{"formula": "Ag3Rh3Ni6Al4", "sg": "Cm", "xc": "MACE-MPA-0 (machine-learned potential)", "shear modulus (Hill average) [GPa]": 49.75, "Young's modulus (Hill average) [GPa]": 134.4, "Poisson's ratio (Hill average)": 0.351, "longitudinal speed of sound in a polycrystal [km/s]": 5.071, "transverse speed of sound in a polycrystal [km/s]": 2.429, "elastic Debye temperature [K]": 342.0}
{"formula": "tetragonal LiGaSnSe4", "sg": "I-4, #82", "xc": "MACE-MPA-0 (machine-learned potential)", "shear modulus (Hill average) [GPa]": 13.54, "Young's modulus (Hill average) [GPa]": 33.51, "elastic constant C11 [GPa]": 32.76, "elastic constant C12 [GPa]": 8.59, "elastic constant C13 [GPa]": 19.61, "elastic constant C33 [GPa]": 36.59}
{"formula": "rhombohedral Ga3Al4P6N", "sg": "R3m, #160", "xc": "PET-MAD-S 1.6 (machine-learned potential)", "shear modulus (Hill average) [GPa]": 48.07, "Young's modulus (Hill average) [GPa]": 121.8, "elastic constant C11 [GPa]": 152.9, "elastic constant C12 [GPa]": 60.01, "elastic constant C13 [GPa]": 42.76, "elastic constant C33 [GPa]": 186.3}
{"formula": "rhombohedral LiGeP", "sg": "R3m, #160", "xc": "DFT (PBEsol)", "shear modulus (Hill average) [GPa]": 27.31, "Young's modulus (Hill average) [GPa]": 67.83, "elastic constant C11 [GPa]": 124.8, "elastic constant C12 [GPa]": 24.39, "elastic constant C13 [GPa]": 19.98}
{"formula": "tetragonal Mn4Pd4Pt5", "sg": "I4/m, #87", "xc": "PET-OMat-S (machine-learned potential)", "shear modulus (Hill average) [GPa]": 57.06, "Young's modulus (Hill average) [GPa]": 152.9, "elastic constant C11 [GPa]": 208.0, "elastic constant C12 [GPa]": 133.3, "elastic constant C13 [GPa]": 135.5, "elastic constant C33 [GPa]": 208.7}
{"formula": "Co4Ni3Ag", "sg": "P2/m", "xc": "MACE-MPA-0 (machine-learned potential)", "shear modulus (Hill average) [GPa]": 88.76, "Young's modulus (Hill average) [GPa]": 230.4, "Poisson's ratio (Hill average)": 0.298, "longitudinal speed of sound in a polycrystal [km/s]": 5.828, "transverse speed of sound in a polycrystal [km/s]": 3.126, "elastic Debye temperature [K]": 455.5}
{"formula": "Pt3Mg7", "sg": "Im-3m", "xc": "MACE-MPA-0 (machine-learned potential)", "shear modulus (Hill average) [GPa]": 21.72, "Young's modulus (Hill average) [GPa]": 58.68, "elastic constant C11 [GPa]": 94.30, "elastic constant C12 [GPa]": 51.08, "elastic constant C44 [GPa]": 21.80, "Poisson's ratio (Hill average)": 0.351}
{"formula": "tetragonal Sc2Co4SnGe", "sg": "P4/nmm, #129", "case": "in the unit cell of Sc2Ir4SnGe", "xc": "PET-OMat-S (machine-learned potential)", "shear modulus (Hill average) [GPa]": 35.04, "Young's modulus (Hill average) [GPa]": 90.03, "elastic constant C11 [GPa]": 103.3, "elastic constant C12 [GPa]": 54.21, "elastic constant C13 [GPa]": 58.20, "elastic constant C33 [GPa]": 82.72}
{"formula": "MgCoCuZn", "sg": "Pmmm", "xc": "SevenNet-l3i5 (machine-learned potential)", "shear modulus (Hill average) [GPa]": 38.63, "Young's modulus (Hill average) [GPa]": 103.8, "Poisson's ratio (Hill average)": 0.343, "longitudinal speed of sound in a polycrystal [km/s]": 4.959, "transverse speed of sound in a polycrystal [km/s]": 2.422, "elastic Debye temperature [K]": 341.2}
{"formula": "monoclinic Ta7Cr", "sg": "C2/m, #12", "xc": "PET-OMat-S (machine-learned potential)", "shear modulus (Hill average) [GPa]": 39.00, "Young's modulus (Hill average) [GPa]": 109.5, "Poisson's ratio (Hill average)": 0.404, "longitudinal speed of sound in a polycrystal [km/s]": 3.937, "transverse speed of sound in a polycrystal [km/s]": 1.579, "elastic Debye temperature [K]": 205.1}
{"formula": "LaBiCu2O4", "sg": "P-3m1", "case": "on the lattice of LaYCu2O4", "xc": "SevenNet-l3i5 (machine-learned potential)", "shear modulus (Hill average) [GPa]": 13.98, "Young's modulus (Hill average) [GPa]": 40.49, "elastic constant C11 [GPa]": 153.6, "elastic constant C12 [GPa]": 90.69, "elastic constant C13 [GPa]": 118.0, "elastic constant C33 [GPa]": 270.5}
{"formula": "La4In5S13", "sg": "Pbam", "xc": "SevenNet-0 (machine-learned potential)", "shear modulus (Hill average) [GPa]": 19.24, "Young's modulus (Hill average) [GPa]": 52.07, "Poisson's ratio (Hill average)": 0.353, "longitudinal speed of sound in a polycrystal [km/s]": 4.188, "transverse speed of sound in a polycrystal [km/s]": 1.996, "elastic Debye temperature [K]": 231.2}
{"formula": "orthorhombic PdGe2", "sg": "Cmce, #64", "xc": "PET-OMat-S (machine-learned potential)", "shear modulus (Hill average) [GPa]": 21.99, "Young's modulus (Hill average) [GPa]": 61.66, "Poisson's ratio (Hill average)": 0.402, "longitudinal speed of sound in a polycrystal [km/s]": 4.158, "transverse speed of sound in a polycrystal [km/s]": 1.683, "elastic Debye temperature [K]": 216.7}
{"formula": "trigonal CoAu5Ga2Bi2", "sg": "P3m1, #156", "xc": "MACE-MPA-0 (machine-learned potential)", "shear modulus (Hill average) [GPa]": 5.55, "Young's modulus (Hill average) [GPa]": 16.19, "elastic constant C11 [GPa]": 85.84, "elastic constant C12 [GPa]": 73.53, "elastic constant C13 [GPa]": 52.45, "elastic constant C33 [GPa]": 68.84}
{"formula": "orthorhombic Cd3Zn2Se4Te", "sg": "Imm2, #44", "xc": "Stillinger-Weber (force field)", "shear modulus (Hill average) [GPa]": 28.99, "Young's modulus (Hill average) [GPa]": 74.82, "Poisson's ratio (Hill average)": 0.290, "longitudinal speed of sound in a polycrystal [km/s]": 4.158, "transverse speed of sound in a polycrystal [km/s]": 2.260, "elastic Debye temperature [K]": 251.3}
{"formula": "trigonal Al3Ga3P2As4", "sg": "P3m1, #156", "xc": "GFN1-xTB (tight binding)", "shear modulus (Hill average) [GPa]": 32.33, "Young's modulus (Hill average) [GPa]": 82.46, "elastic constant C11 [GPa]": 109.8, "elastic constant C12 [GPa]": 43.45, "elastic constant C13 [GPa]": 29.23, "elastic constant C33 [GPa]": 126.7}
{"formula": "As2S2Se", "sg": "R-3m", "case": "on the lattice of Sc2S2Se", "xc": "PET-OMat-S+D3(BJ) (machine-learned potential)", "shear modulus (Hill average) [GPa]": 16.97, "Young's modulus (Hill average) [GPa]": 42.39, "elastic constant C11 [GPa]": 79.91, "elastic constant C12 [GPa]": 33.24, "elastic constant C13 [GPa]": 12.64, "elastic constant C33 [GPa]": 25.77}
{"formula": "trigonal CsAgPtF6", "sg": "P312, #149", "xc": "r2SCAN meta-GGA", "shear modulus (Hill average) [GPa]": 4.85, "Young's modulus (Hill average) [GPa]": 13.63, "elastic constant C11 [GPa]": 38.94, "elastic constant C12 [GPa]": 33.16, "elastic constant C13 [GPa]": 17.56}
{"formula": "HfSiO4", "sg": "Cmmm", "observed": "HfSiO4 (I41/amd): Young's modulus = 297 GPa (powder, nanoindentation)", "xc": "r2SCAN meta-GGA", "shear modulus (Hill average) [GPa]": 146.3, "Young's modulus (Hill average) [GPa]": 372.0, "Poisson's ratio (Hill average)": 0.272, "longitudinal speed of sound in a polycrystal [km/s]": 7.923, "transverse speed of sound in a polycrystal [km/s]": 4.436}
{"formula": "tetragonal Hf2ZrCo3", "sg": "P4/mmm, #123", "xc": "MACE-MPA-0 (machine-learned potential)", "shear modulus (Hill average) [GPa]": 42.10, "Young's modulus (Hill average) [GPa]": 114.5, "elastic constant C11 [GPa]": 200.8, "elastic constant C12 [GPa]": 106.5, "elastic constant C13 [GPa]": 106.7, "elastic constant C33 [GPa]": 185.3}
{"formula": "orthorhombic MgNiO2", "sg": "Pmmm, #47", "xc": "PET-OMat-S (machine-learned potential)", "shear modulus (Hill average) [GPa]": 94.16, "Young's modulus (Hill average) [GPa]": 236.2, "Poisson's ratio (Hill average)": 0.254, "longitudinal speed of sound in a polycrystal [km/s]": 7.550, "transverse speed of sound in a polycrystal [km/s]": 4.335, "elastic Debye temperature [K]": 676.2}
{"formula": "Pd2B", "sg": "I4/mcm", "case": "on the lattice of Co2B", "xc": "PET-OMat-S (machine-learned potential)", "shear modulus (Hill average) [GPa]": 184.1, "Young's modulus (Hill average) [GPa]": 516.6, "elastic constant C11 [GPa]": 1117, "elastic constant C12 [GPa]": 840.9, "elastic constant C13 [GPa]": 729.7, "elastic constant C33 [GPa]": 1155}
{"formula": "Pt16BiP", "sg": "C2/m", "xc": "PET-OMat-S (machine-learned potential)", "shear modulus (Hill average) [GPa]": 28.67, "Young's modulus (Hill average) [GPa]": 81.86, "Poisson's ratio (Hill average)": 0.428, "longitudinal speed of sound in a polycrystal [km/s]": 3.448, "transverse speed of sound in a polycrystal [km/s]": 1.226, "elastic Debye temperature [K]": 163.7}
{"formula": "rhombohedral Sc2NO", "sg": "R-3m, #166", "xc": "SevenNet-l3i5 (machine-learned potential)", "shear modulus (Hill average) [GPa]": 99.59, "Young's modulus (Hill average) [GPa]": 250.3, "elastic constant C11 [GPa]": 304.6, "elastic constant C12 [GPa]": 104.9, "elastic constant C13 [GPa]": 108.6, "elastic constant C33 [GPa]": 290.7}
{"formula": "cubic TiMo3", "sg": "Fm-3m, #225", "xc": "EAM (force field)", "shear modulus (Hill average) [GPa]": 100.7, "Young's modulus (Hill average) [GPa]": 260.2, "elastic constant C11 [GPa]": 335.0, "elastic constant C12 [GPa]": 146.0, "elastic constant C44 [GPa]": 105.0, "Poisson's ratio (Hill average)": 0.292}
{"formula": "Ba2FeF6", "sg": "I4/mmm", "xc": "SevenNet-0 (machine-learned potential)", "shear modulus (Hill average) [GPa]": 14.53, "Young's modulus (Hill average) [GPa]": 39.50, "elastic constant C11 [GPa]": 85.61, "elastic constant C12 [GPa]": 25.40, "elastic constant C13 [GPa]": 35.91, "elastic constant C33 [GPa]": 57.74}
{"formula": "trigonal MgSnZn4O6", "sg": "P3, #143", "xc": "SevenNet-l3i5 (machine-learned potential)", "shear modulus (Hill average) [GPa]": 31.79, "Young's modulus (Hill average) [GPa]": 85.85, "elastic constant C11 [GPa]": 145.5, "elastic constant C12 [GPa]": 83.34, "elastic constant C13 [GPa]": 64.86, "elastic constant C33 [GPa]": 145.0}
{"formula": "Cd2InTaO6", "sg": "R3", "xc": "PET-OMat-S (machine-learned potential)", "shear modulus (Hill average) [GPa]": 60.85, "Young's modulus (Hill average) [GPa]": 161.0, "elastic constant C11 [GPa]": 263.2, "elastic constant C12 [GPa]": 133.5, "elastic constant C13 [GPa]": 105.7, "elastic constant C33 [GPa]": 181.2}
{"formula": "tetragonal strontium orthogermanate (Sr2GeO4)", "sg": "I4/mmm, #139", "xc": "r2SCAN meta-GGA", "shear modulus (Hill average) [GPa]": 80.37, "Young's modulus (Hill average) [GPa]": 200.6, "Poisson's ratio (Hill average)": 0.248, "longitudinal speed of sound in a polycrystal [km/s]": 6.503, "transverse speed of sound in a polycrystal [km/s]": 3.764, "elastic Debye temperature [K]": 528.4}
{"formula": "rhombohedral YGaCl6", "sg": "R-3, #148", "case": "in the unit cell of BiGaCl6", "xc": "DFT (PBEsol)", "shear modulus (Hill average) [GPa]": 17.99, "Young's modulus (Hill average) [GPa]": 42.12, "elastic constant C11 [GPa]": 38.82, "elastic constant C12 [GPa]": 1.01, "elastic constant C13 [GPa]": 17.36}
{"formula": "BePbN2", "sg": "I-42d", "case": "on the lattice of BeGeN2", "xc": "MACE-MPA-0 (machine-learned potential)", "shear modulus (Hill average) [GPa]": 64.49, "Young's modulus (Hill average) [GPa]": 182.4, "elastic constant C11 [GPa]": 451.3, "elastic constant C12 [GPa]": 338.1, "elastic constant C13 [GPa]": 335.9, "elastic constant C33 [GPa]": 343.1}
{"formula": "hexagonal CoAl5", "sg": "P-62m, #189", "xc": "SevenNet-0 (machine-learned potential)", "shear modulus (Hill average) [GPa]": 30.39, "Young's modulus (Hill average) [GPa]": 83.79, "elastic constant C11 [GPa]": 159.9, "elastic constant C12 [GPa]": 92.79, "elastic constant C13 [GPa]": 94.60, "elastic constant C33 [GPa]": 151.8}